{"compound": "Zr3S4Te2", "space_group": "P3m1", "system": "-1% biaxial strain in the (0001) plane", "method": "r2SCAN+D3(BJ)", "remark": "without LO-TO splitting", "top zone-centre optical mode [cm⁻¹]": 336}
{"compound": "ilmenite-type lithium niobate", "system": "+1.5% shear deformation between [1-100] and [11-20]", "observed": "unstrained LiNbO3 (R-3): highest zone-centre phonon 738 cm⁻¹ (powder, Raman scattering)", "method": "HISS", "remark": "without LO-TO splitting", "top zone-centre optical mode [cm⁻¹]": 833}
{"compound": "alpha-quartz silica", "space_group": "P3221, No. 154", "observed": "highest zone-centre phonon 1157 cm⁻¹ (1.5 K, infrared reflectivity fit)", "method": "PET-OMAD-S (machine-learned potential)", "remark": "without LO-TO splitting", "top zone-centre optical mode [cm⁻¹]": 1124}
{"compound": "Fe2CoSi", "space_group": "F-43m", "system": "on the lattice of Fe2CoGe", "method": "HSE06", "remark": "doubtful: the run may have ended in a false, metastable or unconverged electronic or spin state; without LO-TO splitting", "top zone-centre optical mode [cm⁻¹]": 276}
{"compound": "trigonal Si5Sn", "space_group": "P3m1, No. 156", "method": "PBEsol", "remark": "without LO-TO splitting", "top zone-centre optical mode [cm⁻¹]": 481}
{"compound": "cubic CaPdF6", "space_group": "Fm-3m, No. 225", "system": "under biaxial strain of +2% in the (111) plane", "method": "PBEsol", "remark": "without LO-TO splitting", "top zone-centre optical mode [cm⁻¹]": 616}
{"compound": "monoclinic Li2ThSnSe4", "space_group": "P2/m, No. 10", "system": "under biaxial strain of -3% in the (001) plane", "method": "r2SCAN", "remark": "without LO-TO splitting", "top zone-centre optical mode [cm⁻¹]": 252}
{"compound": "trigonal Ga3Al2BP6", "space_group": "P3m1, No. 156", "method": "HSE06", "remark": "without LO-TO splitting", "top zone-centre optical mode [cm⁻¹]": 741}
{"compound": "monoclinic Sc4PTe4", "space_group": "C2/m, No. 12", "method": "PET-MAD-S 1.6 (machine-learned potential)", "remark": "without LO-TO splitting", "top zone-centre optical mode [cm⁻¹]": 295}
{"compound": "Al2Te5", "space_group": "Cmc21", "method": "PET-OMat-S+D3(BJ) (machine-learned potential)", "remark": "without LO-TO splitting", "top zone-centre optical mode [cm⁻¹]": 375}
{"compound": "cubic NiZnAs", "space_group": "F-43m, No. 216", "method": "MACE-MPA-0 (machine-learned potential)", "remark": "without LO-TO splitting", "top zone-centre optical mode [cm⁻¹]": 178}
{"compound": "hexagonal Nb2AuC", "space_group": "P63/mmc, No. 194", "method": "r2SCAN", "remark": "without LO-TO splitting", "top zone-centre optical mode [cm⁻¹]": 632}
{"compound": "vacancy-ordered double perovskite cesium tellurium iodide", "method": "PBEsol", "remark": "without LO-TO splitting", "top zone-centre optical mode [cm⁻¹]": 161}
{"compound": "hexagonal LaPdSi", "space_group": "P-6m2, No. 187", "system": "uniaxial strain ∥ [1-100]: -1.2%", "method": "HSE06", "remark": "without LO-TO splitting", "top zone-centre optical mode [cm⁻¹]": 306}
{"compound": "orthorhombic LaNi4Ga", "space_group": "Cmmm, No. 65", "method": "PBEsol", "remark": "without LO-TO splitting", "top zone-centre optical mode [cm⁻¹]": 289}
{"compound": "CaAgZn2", "space_group": "R3m", "method": "PET-MAD-S 1.6 (machine-learned potential)", "remark": "without LO-TO splitting", "top zone-centre optical mode [cm⁻¹]": 194}